First-principles data

| crystal | space group | system | method | remark | result | measured |
|---|---|---|---|---|---|---|
| LiBa4Bi3O12 | Im-3m | +2% uniaxial strain along [111] | B3PW91 | - | computed band gap 2.31 eV | - |
| triclinic CoRh3As4P4 | P1 | - | PBEsol | - | formation energy from the elements -0.60 eV per atom | - |
| trigonal VPt3Se6Te2 | P3m1 | - | rev-vdW-DF2 | - | formation energy from the elements -0.41 eV per atom | - |
| tetragonal intermetallic RuPt6Ni | P4/mmm | in the RuIr6Ni lattice | SOGGA | - | DOS near E_F (about ±0.2 eV) 1.470 states/eV per atom; near-E_F spin polarization -6.09 % | - |
| rhombohedral intermetallic TiMo3 | R-3m | under biaxial strain of +3% in the (11-20) plane | SevenNet-0 (machine-learned potential) | - | cell volume per atom 16.3 Å^3/atom | - |
| trigonal barium manganese oxide BaMnO3 | P-3m1 | - | r2SCAN | not the ground state | directionally averaged hole effective mass (harmonic mean) 1.654 m_0; maximum local spin moment 2.688 μ_B | BaMnO3 (hexagonal, P63/mmc): ordered moment = 3 μB (for Mn, 1.8 K) |
| Ni2AuAl4 | R-3m | - | EAM (force field) | - | cell volume per atom 17.6 Å^3/atom | - |
| V2CoNi3 | P4/mmm | - | PBEsol | - | magnetic moment per atom 0.39 μB per atom | - |
| monoclinic intermetallic CoPtAl2 | P2_1 | under uniaxial strain of -1.5% in the [100] direction | HSE06 | doubtful | cell volume per atom 13.5 Å^3/atom | - |
| monoclinic yttrium chromium carbide Y2Cr2C3 | C2/m | under biaxial strain of -1% in the (001) plane | PBEsol+DMFT | - | maximum PM-phase persistent d-shell moment 0.231 μ_B; largest instantaneous d-electron local moment 1.868 μ_B; quasiparticle mass renormalization 1.180 | - |
| orthorhombic Li2HgGeS2Se2 | Fmm2 | under biaxial strain of +1% in the (001) plane | r2SCAN | - | cell volume per atom 23.1 Å^3/atom | - |
| monoclinic tungsten aluminum indium sulfide W2AlInS8 | C2/m | ordered C2/m structure with 0% unlike-atom pairs | PBEsol | - | cell volume per atom 18.9 Å^3/atom | - |
| monoclinic lanthanum indium bismuth selenide LaIn2BiSe4 | P2/m | under biaxial strain of +2.4% in the (010) plane | r2SCAN | doubtful | RI at 589 nm 4.521; imaginary part of the refractive index at 589 nm 1.301 | - |
| V3W2C2N3 | R3m | - | SevenNet-l3i5 (machine-learned potential) | - | lowest optical phonon frequency at Γ (imaginary shown as negative) -244.6 1/cm | - |
| CaIrO3-type MgGeO3 | - | under biaxial strain of +1% in the (001) plane | MN15 | - | computed minimum direct band gap 6.922 eV | unstrained MgGeO3 (Pbca): optical gap = 5.68 eV (polycrystal, 295 K, diffuse reflectance) |
| tetragonal strontium molybdenum oxide Sr2MoO5 | I4mm | in the Ba2MoO5 lattice | HSE06 | - | mean nearest-neighbor separation 1.989 Å; average nearest-neighbor distance at the 4-coordinate Sr site 2.471 Å | - |
| tetragonal intermetallic ReCoIn | I4mm | - | LDA | - | magnetic moment per atom 0.00 μB per atom | - |
| tetragonal intermetallic W3Pd2 | I4/mmm | under biaxial strain of +3% in the (110) plane | r2SCAN | - | cell volume per atom 15.4 Å^3/atom | - |
| rhombohedral HgZn3S2Se2 | R3m | under biaxial strain of +2% in the (0001) plane | Stillinger-Weber (force field) | - | cell volume per atom 22.9 Å^3/atom | - |
| Mn2Fe3Ni5 | P4/mmm | - | r2SCAN | doubtful: it relaxed to a cell whose proportions differ from the given one's by over 8%; without LO-TO splitting | ω_max(Γ) 291 1/cm | - |
| orthorhombic intermetallic CaAg2 | Imma | under biaxial strain of -1% in the (001) plane | r2SCAN | - | distance from calcium to the furthest atom in its first coordination sphere 4.054 Å; ε_⊥ (normal to the (001) plane) 1.114 % | - |
| tetragonal Ni6SiSb | P4/mmm | - | r2SCAN | - | DOS near E_F (about ±0.2 eV) 0.521 states/eV per atom | - |
| CuPdNi2Al2 | Amm2 | - | r2SCAN+rVV10 | - | cell volume per atom 12.3 Å^3/atom | - |
| orthorhombic intermetallic V2Cr2Al5 | Immm | under biaxial strain of +2% in the (001) plane | PBEsol+DMFT | - | maximum PM-phase persistent d-shell moment 1.307 μ_B; largest instantaneous d-electron local moment 2.422 μ_B; quasiparticle mass renormalization 2.072 | - |
| Al2TeSe | P3m1 | - | rev-vdW-DF2 | - | formation energy from the elements -0.53 eV per atom | - |
| orthorhombic intermetallic LaNi4Co | Cmmm | - | SevenNet-l3i5 (machine-learned potential) | - | cell volume per atom 14.3 Å^3/atom | - |
| trigonal Hg2Be2SeTe3 | P3m1 | - | LDA | doubtful: it includes the strain energy of another functional's geometry | formation energy from the elements -0.19 eV per atom | - |
| ScTeCl | - | sheet | PBEsol | - | average in-plane Young's modulus of the sheet 41.47 N/m | - |
| Sc2Se | P63mc | - | r2SCAN | - | formation energy from the elements -1.14 eV per atom | - |
| triclinic C14H10In2Cl4O4 | P-1 | - | r2SCAN+D3(BJ) | - | lowest optical phonon frequency at Γ (imaginary shown as negative) 53.61 1/cm | - |
| triclinic Pb4Cu4TeSSe4 | P-1 | under biaxial strain of +1.2% in the (100) plane | r2SCAN | - | E(ε) − E(0) 0.797 meV/atom; average in-plane normal stress (+ tensile, − compressive) 0.487 GPa | - |
| IrAgCu2Al4 | P3m1 | - | SCAN | - | DOS near E_F (about ±0.2 eV) 0.226 states/eV per atom | - |